DFT results

Q: What does DFT-HSE06 give for α-O$_{2}$Te?
A: The computed largest energy gap near the Fermi level is 4.153 eV and the computed E$_{LUMO}$ − E$_{HOMO}$ is 4.153 eV.
As measured, O2Te (P41212) has an optical gap of 3.75 eV (α).

Task: estimate the DFT-r2SCAN result for the (010) face of scandium oxide ScO$_{2}$ (C2/m, No. 12) (6.7 Å slab).
Answer: specific surface energy 1.53 J m⁻²

Task: estimate the optPBE-vdW result for the (001) face of VCr$_{3}$ intermetallic (Cmcm, No. 63) (8.1 Å slab).
Answer: work function φ 4.89 eV

Q: What does DFT-r2SCAN give for Nb4Ir4Ga2BiSb (I-4)?
A: The V/N is 19.2 Å³/atom.

Task: estimate the DFT-r2SCAN result for the (11-20) surface of InAl2B2As5 (R3m) (3.8 Å film).
Answer: computed energy gap 1.73 eV

Q: What does r²SCAN+SOC give for a Pd-on-Au substitution (6-fold site) in Ni$_{2}$AuIn$_{2}$ intermetallic (P3m1, No. 156) (substituted fraction x = 1/6)?
A: The D(E) averaged from about 0.4 eV below to about 0.4 eV above E$_{F}$ is 0.557 states/eV per atom.

Task: estimate the DFT-HSE06 result for LaAl intermetallic (Cmcm, No. 63).
Answer: computed energy gap 0.00 eV
In the lab, it shows a band gap of 0 eV (a metal, no gap).

Task: estimate the r²SCAN+SOC result for a sheet of HfSeHBr (R3m) (3 layers).
Answer: computed energy gap 0.00 eV

Q: What does RS-DDH give for a neutral Cu interstitial in FrLiPo (P4/nmm) (24-atom cell) (remark: doubtful: the moment doesn't fit the electron count, so bands are partly filled on this k-mesh)?
A: The computed largest energy gap near the Fermi level is 0.412 eV, the computed E$_{LUMO}$ − E$_{HOMO}$ is 0.000 eV, the total spin moment per cell is 0.750 Bohr magnetons and the largest single-site spin moment (m$_{max}$) is 0.373 Bohr magnetons.

Q: What does DFT-r2SCAN give for a Sb-on-Se substitution in AsCu$_{3}$Se$_{4}$ (P$\bar{4}$3m, No. 215) (substituted fraction x = 1/16)?
A: The substitution energy is 0.94 eV.

Q: What does DFT-HSE06 give for AcOPZn(100) (P4/nmm, No. 129) (6.1 Å slab)?
A: The computed energy gap is 1.39 eV.

Q: What does DFT-PBEsol give for the (100) face of scandium gallium aluminum nitride Sc$_{2}$Ga$_{3}$AlN$_{6}$ (C2/m, No. 12) (13.6 Å slab)?
A: The computed energy gap is 1.05 eV.

Q: What does PET-OMat-S (machine-learned potential) give for BaPdGa intermetallic (P6$_{3}$/mmc, No. 194)?
A: The arithmetic mean of the Voigt and Reuss shear moduli is 9.38 GPa, the isotropic Young's modulus in the Voigt–Reuss–Hill (VRH) scheme is 26.20 GPa, the elastic constant C$_{11}$ is 65.45 GPa, the elastic constant C$_{12}$ is 53.25 GPa, the elastic constant C$_{13}$ is 27.93 GPa and the elastic constant C$_{33}$ is 47.34 GPa.

Task: estimate the TM result for As substituting for P in Sr4PSe2 (Cmcm) (1 in 6).
Answer: D(E) averaged from about 0.4 eV below to about 0.4 eV above E$_{F}$ 0.453 states/eV per atom

Q: What does PET-MAD-S 1.6 (machine-learned potential) give for the (10$\bar{1}$0) face of Y$_{3}$Pd$_{2}$Zn intermetallic (P$\bar{3}$m1, No. 164) (4.3 Å slab)?
A: The specific surface energy is 1.20 J m⁻².

Q: What does DFT-HSE06 give for β-K2SO4-type Ba$_{2}$O$_{4}$Si (remark: doubtful: it includes the strain energy of another functional's geometry)?
A: The E$_{f}$ is -3.09 eV per atom.
When it is measured, the formation enthalpy is -2287.8 kJ/mol (298 K).

Q: What does SG4 give for a neutral Ag-on-Cu antisite in Ag8CuIn3 (P3m1) (48-atom cell) (remark: doubtful: the cells may differ in a second way, such as a distortion that only some of them made, so their differences needn't come from the stated change)?
A: The D(E) averaged from about 0.4 eV below to about 0.4 eV above E$_{F}$ is 0.275 states/eV per atom.

Task: estimate the rev-vdW-DF2 result for the barium lead oxide Ba$_{3}$Pb$_{5}$O$_{8}$ (I4mm, No. 107) (remark: doubtful: it relaxed to a cell whose proportions differ from the given one's by over 8%).
Answer: computed energy gap 1.68 eV

Q: What does DFT-r2SCAN give for Sn2O3 (R-3) (remark: doubtful)?
A: The electron effective mass m* is 0.96 m₀.

Task: estimate the DFT-PBEsol result for AsN$_{3}$O$_{2}$Si$_{4}$ (P1, No. 1).
Answer: V/N 13.5 Å³/atom

Task: estimate the DFT (LDA) result for Ag substituting for Cd (site 1 of 2) in Mg2CdZnO4 (Pm) (1 in 4).
Answer: total spin moment per cell 1 Bohr magnetons and largest single-site spin moment (m$_{max}$) 0.334 Bohr magnetons

Q: What does r²SCAN+SOC give for the (010) surface of YHf5N6 (C2/m) (9.6 Å film)?
A: The D(E) averaged from about 0.2 eV below to about 0.2 eV above E$_{F}$ is 0.423 states/eV per atom.

Task: estimate the DFT-PBEsol result for alpha′-Ag3In (Pm-3m).
Answer: D(E) averaged from about 0.2 eV below to about 0.2 eV above E$_{F}$ 0.293 states/eV per atom and ⟨v$_{F}$⟩ 12.28 10⁵ m/s

Q: What does DFT-HSE06 give for Si substituting for Ga (site 1 of 3) in La2Pd3InGa4 (C222) (1 in 12)?
A: The D(E) averaged from about 0.4 eV below to about 0.4 eV above E$_{F}$ is 0.440 states/eV per atom.